DFT results

Q: What does HSE give for a film, in (100) orientation, of Au<sub>3</sub>Sn<sub>4</sub> (~8 Å thick, indexed on the ordered crystal's axes)?
A: The theoretical electronic band gap is 0.00 eV.

Q: What does LDA give for a free-standing 2D crystal of NiO<sub>2</sub> in P6<sub>3</sub>mc (2 ML)?
A: The theoretical electronic band gap is 1.06 eV.

Task: estimate the r²SCAN result for the (110) In<sub>8</sub>Sn surface in I4/mmm (thickness t = 13.6 Å).
Answer: theoretical electronic band gap 0.00 eV

Q: What does HISS+SOC give for the (100) Li<sub>3</sub>NbO<sub>4</sub> surface in I4/mmm (thickness t = 4.1 Å)?
A: The theoretical electronic band gap is 5.95 eV.

Q: What does HSE12s give for Zr2C in P-3m1?
A: The theoretical electronic band gap is 0.00 eV.

Task: estimate the LDA result for the (10-11) AlB2-type VB<sub>2</sub> surface (thickness t = 11.7 Å).
Answer: theoretical electronic band gap 0.00 eV
Experimentally, bulk VB2 (P6/mmm) has a band gap of 0 eV (a metal, no gap).

Q: What does GGA-PBEsol give for HfWPd2Si2 in Pmn21?
A: The theoretical electronic band gap is 0.00 eV.

Task: estimate the PBE0 result for Ca<sub>12</sub>Sn<sub>2</sub>SiGeO<sub>4</sub> in Pmm2.
Answer: theoretical electronic band gap 1.06 eV

Task: estimate the HSE12 result for Ti<sub>2</sub>Fe in I4/mmm.
Answer: theoretical electronic band gap 0.00 eV

Q: What does HSE give for Mn<sub>2</sub>ClI<sub>5</sub> in Amm2?
A: The theoretical electronic band gap is 0.00 eV.

Task: estimate the HSE result for the (11-20) Y<sub>2</sub>SnC surface in R-3m (thickness t = 5.4 Å).
Answer: theoretical electronic band gap 0.00 eV

Task: estimate the HSE result for a film, in (11-20) orientation, of Rb<sub>2</sub>K<sub>2</sub>BeAs<sub>2</sub> (thickness: approx. 8 Å, indexing: ordered cell, substitution: Fe for outermost Be).
Answer: theoretical electronic band gap 0.73 eV

Q: What does HSE give for the (10-10) Sr<sub>6</sub>RhGa<sub>2</sub> surface in P-62m (thickness t = 15.3 Å)?
A: The theoretical electronic band gap is 0.00 eV.

Q: What does r²SCAN give for Y<sub>2</sub>SSe<sub>2</sub> in C2/m?
A: The theoretical electronic band gap is 1.77 eV.

Task: estimate the HSE result for the (110) Zr<sub>2</sub>TiCu surface in P4/mmm (thickness t = 10.8 Å).
Answer: theoretical electronic band gap 0.00 eV

Q: What does HSE12 give for CuCdBi in F-43m?
A: The theoretical electronic band gap is 0.00 eV.

Q: What does GGA-PBEsol give for the (101) surface of Mg4ZnIn5 in P4/mmm (9.4 Å film)?
A: The theoretical electronic band gap is 0.00 eV.

Q: What does HSE give for the (10-10) ScAgGa surface in P-62m (thickness t = 6.4 Å)?
A: The theoretical electronic band gap is 0.00 eV.

Task: estimate the GGA-PBEsol result for the (11-20) SrYAu<sub>2</sub>Zn<sub>2</sub> surface in P-3m1 (thickness t = 4.5 Å).
Answer: theoretical electronic band gap 0.00 eV

Task: estimate the HSE result for the (111) vacancy-ordered double perovskite Rb<sub>2</sub>ZrCl<sub>6</sub> surface (thickness t = 5.8 Å).
Answer: theoretical electronic band gap 5.15 eV

Task: estimate the HSE result for the (110) TaNbMoMn surface in P4mm (thickness t = 13.2 Å).
Answer: theoretical electronic band gap 0.00 eV

Task: estimate the HSE result for the (100) surface of ScRh2Si in I4/mmm (6.2 Å film).
Answer: theoretical electronic band gap 0.00 eV

Task: estimate the HSE result for the (110) AgSn surface in I4/m (thickness t = 7.5 Å).
Answer: theoretical electronic band gap 0.00 eV

Q: What does HSE give for ZrOsFeSn in P-43m?
A: The theoretical electronic band gap is 1.18 eV.

Task: estimate the HISS result for the (110) TiGeO<sub>4</sub> surface in C2/m (thickness t = 3.5 Å).
Answer: theoretical electronic band gap 5.61 eV

Task: estimate the HSE result for Sc4ZrCu5 in P4/mmm.
Answer: theoretical electronic band gap 0.00 eV

Task: estimate the HSE result for the SrCrMn2F8(100) surface in Cmmm (film 3.5 angstroms in thickness) (remark: not the ground state).
Answer: theoretical electronic band gap 0.55 eV

Task: estimate the GGA-PBEsol result for the (100) surface of MnAlGe in Pnma (9.3 Å film).
Answer: theoretical electronic band gap 0.00 eV
In the lab, bulk MnAlGe (P4/nmm) shows a band gap of 0 eV (metallic, no gap).

Task: estimate the MS-PBEl result for a film, in (110) orientation, of Au<sub>4</sub>Si (ca. 8 Å thick).
Answer: theoretical electronic band gap 0.00 eV

Task: estimate the HSE03 result for the (111) Cu<sub>3</sub>Si surface in Pm-3m (thickness t = 4.2 Å).
Answer: theoretical electronic band gap 0.00 eV

Task: estimate the evGW0@r2SCAN result for MgCd<sub>2</sub>O<sub>3</sub> in Cc.
Answer: theoretical electronic band gap 1.91 eV

Q: What does HISS give for the (11-20) Al<sub>2</sub>B<sub>3</sub>P<sub>4</sub>As surface in R3m (thickness t = 6.9 Å)?
A: The theoretical electronic band gap is 1.83 eV.